Q: What does DFT-LDA give for ordered Cd0.5Zn0.5O in P4mm, tetragonal?
A: The volume is 11.6 Å³/atom.

Task: estimate the rev-vdW-DF2 result for Al2B4N5P in Cm (-0.8% biaxial strain in the (001) plane).
Answer: energy relative to the unstrained cell 1.283 meV/atom and mean in-plane stress, positive in tension -2.168 GPa

Task: estimate the DFT (PBE) result for a two-dimensional (2D) nanosheet of Sc4O3Se3.
Answer: mean distance to the nearest neighbour 2.249 Å, height between the outermost atoms 6.107 Å, lattice constant a 3.486 Å, lattice constant b 6.248 Å and mean distance from the O site to its first shell of neighbours 2.262 Å

Task: estimate the r2SCAN meta-GGA result for L12 Fe3Ga in Pm-3m, cubic (FM).
Answer: volume 12.2 Å³/atom
When Fe3Ga (Pm-3m) is measured, the volume is 12.67 Å³/atom (diffraction).

Task: estimate the DFT-LDA result for CuPbAlAs2 in Pmmm, orthorhombic.
Answer: volume 24.7 Å³/atom

Task: estimate the DFT (PBEsol) result for Mg4CdPdAs4 in Pm, monoclinic.
Answer: density 5.022 g/cm³, mean distance to the nearest neighbour 2.625 Å, lattice constant a 6.855 Å, lattice constant b 4.177 Å, lattice constant c 7.112 Å and β of the conventional cell 91.13 °

Q: What does DFT (PBEsol) give for chalcopyrite LiInTe2 in I-42d?
A: The hole mass (harmonic mean over directions) is 0.338 m_e, the shear modulus (Hill average) is 10.32 GPa, the Young's modulus (Hill average) is 27.34 GPa, the elastic constant C11 is 33.19 GPa and the elastic constant C12 is 19.80 GPa.

Q: What does AM05 give for lanthanum tantalate in P-4m2, tetragonal?
A: The hole mass (harmonic mean over directions) is 4.118 m_e.